First-principles data

At the r²SCAN level, Ba2Sr(CO3)3 (P63mc) shows a V/N of 14.4 A^3/atom.
At the r²SCAN level, Hf2CSb (P63/mmc) shows a V/N of 17.3 A^3/atom.
According to r²SCAN, Ca2SBr2 (P-3m1) has a V/N of 29.3 A^3/atom.
When Na4Ti5O12 (P3) is measured, the volume is 11.15 Å³/atom (295 K, diffraction). According to r²SCAN, Na4Ti5O12 (P-3) has a V/N of 11.1 A^3/atom.
At the r2SCAN+rVV10 level, CaMg2P2 (P-3m1) shows a V/N of 21.4 A^3/atom.
When ThC2 (C2/c) is measured, the volume is 14.69 Å³/atom (diffraction). According to r²SCAN, alpha-ThC2 (C2/c) has a V/N of 15.7 A^3/atom.
As measured, CaZrO3 (Pm-3m) has a volume of 12.99 Å³/atom (diffraction). According to r2SCAN0, cubic calcium zirconate (Pm-3m) has a V/N of 13.7 A^3/atom.
According to r²SCAN, Pr2Mn3CoGe4 (P-4m2) has a V/N of 18.6 A^3/atom.
According to r²SCAN, Cs3Mg2H7 (I4/mmm) has a V/N of 17.7 A^3/atom.
At the r²SCAN level, Ti3ON3 (Cmcm) shows a V/N of 9.7 A^3/atom.
As measured, BaFe2O4 (Cmc21) has a volume of 15.40 Å³/atom (diffraction). At the r2SCAN+U level, barium monoferrite (BaFe2O4) (Cmc21) shows a V/N of 15.6 A^3/atom.
At the r²SCAN level, Y3GaN2 (P63/mmc) shows a V/N of 18.0 A^3/atom.
At the HSE06 level, Mg6GeO8 (Fm-3m) shows a V/N of 9.8 A^3/atom.
At the r²SCAN level, HfNb3 (Fm-3m) shows a V/N of 18.9 A^3/atom.
At the r²SCAN level, Mn3Ga2O8 (C2/m) shows a V/N of 11.3 A^3/atom.
In experiments on Fe3Ga (Pm-3m), the volume is 12.67 Å³/atom (diffraction). At the r²SCAN level, D03 Fe3Ga (Fm-3m) shows a V/N of 12.2 A^3/atom.